Crystal, Symmetry, System, Method, Remark, Result, experimental value
monoclinic Cd2ZnSe3 (cadmium zinc selenide), "Cc, #9", "temperature: 300, grain: 20", r²SCAN, -, "κ_L,c(300 K) from DFT (r2SCAN) + phonon BTE 4.58 W m⁻¹ K⁻¹", "Cd2ZnSe3 (alloy, P63mc): thermal conductivity = 2.449 W/(m K) (295 K, photopyroelectric diffusivity and effusivity)"
triclinic OSe3Te, "P1, #1", -, "strained cells' levels (r2SCAN, without spin-orbit coupling)", -, deformation potential Ξ of the conduction band 1.1 eV, -
orthorhombic InAl2N3 (indium aluminum nitride), "Cmc2_1, #36", -, Boltzmann equation in r2SCAN, -, "relative coherence contribution to the lattice thermal conductivity at 300 K (BTE, r2SCAN) 0.00 %; κ_ph anisotropy ratio (max/min, 300 K, r2SCAN-BTE) 1.07; r2SCAN phonon thermal conductivity κ_ph in the direction of poorest heat conduction at 300 K 61.2 W m⁻¹ K⁻¹; r2SCAN BTE mode-averaged phonon linewidth normalized by frequency at 300 K 0.40 %; BTE-calculated mean phonon thermal conductivity κ_ph at 300 K using the r²SCAN functional 63.80 W m⁻¹ K⁻¹", -
zirconium tin carbide MAX phase, -, -, r²SCAN, -, D_calc 7.19 g cm⁻³; formation energy ΔE_cp relative to the most competing phases -17 meV/atom; cohesive energy 6.43 eV per atom; DOS at the Fermi level 0.39 per eV per atom, "density = 7.16 g/cm³ (211 MAX phase, theoretical density from lattice parameters)"
tetragonal MgZnS2 (magnesium zinc sulfide), "I-42d, #122", -, "G₀W₀@r2SCAN, with spin-orbit coupling where it matters, averaged at 300 K, over all directions", -, G₀W₀ mean hole effective mass m_h* 1.201 m₀, -
orthorhombic NdNiO3 (neodymium nickel oxide), "Pnma, #62", -, r²SCAN, -, ratio of the second-largest to the largest principal plasma energy 0.99; planar-surface α_s 70 %; visible light transmission (VLT) at 200 nm film thickness 0.00 %; −ε_1/ε_2 at 555 nm 0.00; reflectivity R(λ = 555 nm) 26 %; reflectance difference between polarizations at 555 nm 1 points, -
rhombohedral intermetallic Sr2IrGa, "R3m, #160", -, r²SCAN, -, magnetic moment per atom 0.00 μB per atom, -
orthorhombic LiTa2Se4 (lithium tantalum selenide), "Pnnm, #58", start: r²SCAN, G₀W₀@r2SCAN, -, G0W0 electron lifetime at 2 eV 10.7 fs; mean free path for inelastic scattering of 2 eV electrons at the G0W0 level 3.1 nm; G0W0 quasiparticle lifetime of holes 2 eV below the Fermi level 5.8 fs; hot-hole inelastic mean free path λ_h at 2 eV from one-shot GW 1.8 nm; mean free path for inelastic scattering of 5 eV electrons at the G0W0 level 0.8 nm, -
rhombohedral Mg2Ni3O8 (magnesium nickel oxide), "R-3m, #166", "(0001) face, spin polarization neglected", r2SCAN+U, may be polar, surface energy γ 1.73 J m⁻², -
triclinic intermetallic Pd2Al13, "P-1, #2", -, r²SCAN, -, bulk modulus B 107 GPa, -
TmTaB4, P6/mmm, (0001) surface, r²SCAN, -, surface energy γ 3.05 J m⁻², -
Sc6CN2, C2/m, (10-1) surface, r²SCAN, -, surface energy γ 1.74 J m⁻², -
Ca5Bi2Sb2, Cmce, -, r2SCAN+rVV10, -, average volume per atom 31.0 Å³/atom, -
TlCrSnS4, Pm, -, Boltzmann equation in r2SCAN+rVV10, without scattering by spins, "κ_ph anisotropy ratio (max/min, 300 K, r2SCAN-BTE) 6.28; 300 K lattice thermal conductivity (LTC) in the lowest-κ direction from r2SCAN Boltzmann transport calculations 0.82 W m⁻¹ K⁻¹; direction-averaged lattice thermal conductivity κ_L at 300 K from dispersion-corrected r2SCAN 2.82 W m⁻¹ K⁻¹", -
orthorhombic Y2TiO5 (yttrium titanium oxide), "Cmc2_1, #36", -, r²SCAN, -, D_calc 4.36 g cm⁻³; formation energy ΔE_cp relative to the most competing phases 118 meV/atom; cohesive energy 7.00 eV per atom, -
monoclinic B4Cs2O9Si(010) slab, "C2, #5", -, r²SCAN, may be polar, surface energy γ 0.79 J m⁻², -
hexagonal ditungsten nitride (W2N), "P6_3/mmc, #194", -, r²SCAN, -, average volume per atom 12.1 Å³/atom, -
orthorhombic intermetallic Ba3Bi5(011) slab, "Fdd2, #43", -, r2SCAN+rVV10, -, surface energy γ 0.49 J m⁻², -
tetragonal RbAgO (rubidium silver oxide), "I4/mmm, #139", -, "r2SCAN, of the electrons alone, at long wavelengths", -, n_max − n_min 0.211; refractive index 1.885, -
orthorhombic SrTi4O9 (strontium titanium oxide), "Pmmn, #59", -, "r2SCAN, averaged at 300 K, over all directions", -, average effective mass of holes 9.00 m₀, -
monoclinic CuRuO4 (copper ruthenium oxide), "P2/c, #13", -, r²SCAN, -, bulk modulus B 178 GPa, -
cubic iron(II) orthogermanate (Fe2GeO4), "Fd-3m, #227", -, Boltzmann equation in the hybrid HSE06, "without scattering by spins, k-mesh untested", "ratio of κ_L along the most conductive direction to that along the least conductive at 300 K (Boltzmann transport, HSE06) 1.10; LTC in the most thermally resistive direction at 300 K from the phonon Boltzmann equation at the HSE06 level 10.77 W m⁻¹ K⁻¹; average lattice thermal conductivity at 300 K from the Boltzmann transport equation (HSE06) 11.51 W m⁻¹ K⁻¹; HSE06 mean lattice thermal conductivity κ_lat at 300 K including boundary scattering in 20 nm grains 4.81 W m⁻¹ K⁻¹", -
orthorhombic KLuZnTe3 (potassium lutetium zinc telluride), "Cmcm, #63", -, HSE, -, calculated E_g^dir 2.07 eV, -
YGG (YGG), -, -, "HSE06, on the structure from r2SCANh", -, ion-clamped dielectric constant from the HSE06 hybrid functional 3.65, electronic permittivity = 3.72 (garnet)
trigonal MgZn7O8 (magnesium zinc oxide), "P3m1, #156", -, "strained cells' levels (r2SCAN, without spin-orbit coupling)", -, deformation potential E_def of the valence band 1.7 eV, -
monoclinic AlCu2InS2Se2, "C2, #5", -, Boltzmann equation in r2SCAN, -, "relative coherence contribution to the lattice thermal conductivity at 300 K (BTE, r2SCAN) 1.85 %; κ_ph anisotropy ratio (max/min, 300 K, r2SCAN-BTE) 1.19; 300 K lattice thermal conductivity (LTC) in the lowest-κ direction from r2SCAN Boltzmann transport calculations 4.62 W m⁻¹ K⁻¹; r2SCAN BTE mode-averaged phonon linewidth normalized by frequency at 300 K 2.85 %; isotropic average of the lattice thermal conductivity at 300 K at the r2SCAN level 5.05 W m⁻¹ K⁻¹", -
orthorhombic intermetallic Y3Ni4Zn2, "Amm2, #38", -, "r2SCAN+rVV10, harmonic", -, "lowest cell-doubling phonon frequency (r2SCAN, negative if imaginary) 46 cm-1; highest Γ-point phonon frequency without LO-TO splitting (r2SCAN) 235 cm-1; lowest zone-centre optical mode frequency calculated with r2SCAN (negative if imaginary) 75 cm-1; mean vibrational frequency from the r²SCAN functional 137 cm-1; zero-point energy (r2SCAN) 25.5 meV/atom; high-to-low edge ratio of the lowest-lying vibrational band gap at the r2SCAN level (1 if no gap opens) 1.12", -
cubic Tb2V2O7 (terbium vanadium oxide), "Fd-3m, #227", -, r2SCAN+U, -, elastic shear modulus 97 GPa; E-modulus 254 GPa, -
cubic ZrTa3N4 (zirconium tantalum nitride), "Pm-3m, #221", -, GGA-PBEsol, -, bulk modulus B 335 GPa, -
orthorhombic Sr4GaSi3 (strontium gallium silicide), "Amm2, #38", -, r²SCAN, -, average volume per atom 28.6 Å³/atom, -
tetragonal CuHg2AlTe4 (copper mercury aluminum telluride), "I-4, #82", "temperature: 900, bands: hse06, carriers: electrons, doping: 19", "strained cells' levels (r2SCAN, without spin-orbit coupling)", -, deformation potential Ξ of the conduction band 6.2 eV, -
Ca3CrS5, P63/mcm, -, r²SCAN, -, magnetic moment per atom 0.00 μB per atom, -